Simulation summary

LDA run on TaRu2Fe in Fm-3m finished: magnetic moment per atom = 1.12 μB per atom
PBEsol run on (11-20) KLiMnCl6 surface in P312, film 6.2 angstroms in thickness finished: magnetic moment per atom = 0.33 μB per atom
HISS run on (110) Fe2PtPdNi2 surface in P4/mmm, film 3.7 angstroms in thickness finished: magnetic moment per atom = 1.50 μB per atom
PBEsol run on (110) MnFe2Ni2 surface in P4/mmm, film 6.9 angstroms in thickness (remark: doubtful) finished: magnetic moment per atom = 1.67 μB per atom
HISS run on Co2Ni8Zn in C2/m, (100) surface, 6.1 Å film (remark: doubtful: the cells may be in different spin or electronic states, so their differences needn't come from the stated change) finished: magnetic moment per atom = 1.01 μB per atom
r2SCAN-L run on CuF3 in C2/m finished: magnetic moment per atom = 0.50 μB per atom
PBEsol run on Mn4AlFeCo2C8 in C2 finished: magnetic moment per atom = 0.01 μB per atom
r2SCAN run on (11-20) MnRhAs surface in P6_3mc, film 8.1 angstroms in thickness finished: magnetic moment per atom = 1.32 μB per atom
HSE12s run on (001) FePt2 surface in I4/mmm, film 17.0 angstroms in thickness finished: magnetic moment per atom = 1.34 μB per atom
r2SCAN run on (11-20) CrTi2ZrN4 surface in R3m, film 4.6 angstroms in thickness finished: magnetic moment per atom = 0.42 μB per atom
vdW-DF-C09 run on FeCoPdNi in P4mm finished: magnetic moment per atom = 1.37 μB per atom [experiment: Fe0.25Co0.25Ni0.25Pd0.25 (alloy, Fm-3m): saturation moment per atom 1.478 μB (magnetization isotherm at 50 K)]
optPBE-vdW run on (10-10) Fe7Co2 surface in P-3m1, film 13.7 angstroms in thickness finished: magnetic moment per atom = 2.34 μB per atom
PBEsol run on (10-10) Ti2Co3Ga surface in P-3m1, film 7.1 angstroms in thickness finished: magnetic moment per atom = 0.00 μB per atom
M05-2X run on Cr2Cu2SbS6 in C2/m finished: magnetic moment per atom = 0.45 μB per atom
LDA run on Co4Cu in R-3m finished: magnetic moment per atom = 1.22 μB per atom
optPBE-vdW run on CaIrO4 in C2/c finished: magnetic moment per atom = 0.17 μB per atom
vdW-DF-cx run on (10-10) MnCuGa surface in P-62m, film 14.1 angstroms in thickness finished: magnetic moment per atom = 1.14 μB per atom
HSE06 run on YFeGe in I4/mmm finished: magnetic moment per atom = 0.49 μB per atom
GAM run on CoPd in P-6m2, (11-20) surface, 6.6 Å film finished: magnetic moment per atom = 1.11 μB per atom
vdW-DF2 run on Fe5CoPt4 in Pmmm finished: magnetic moment per atom = 1.60 μB per atom
LDA run on CoPt2Cu, (110)-cut slab, around 8 angstroms thick, outermost cobalt swapped out for aluminum finished: magnetic moment per atom = 0.30 μB per atom
PBEsol run on BaSrMn2F12 in R-3m finished: magnetic moment per atom = 0.38 μB per atom
LDA run on Sr2NiO3Cl in P4/nmm finished: magnetic moment per atom = 0.12 μB per atom
r2SCAN run on (010) TaCo6Al5 surface in Cmmm, film 6.1 angstroms in thickness finished: magnetic moment per atom = 0.39 μB per atom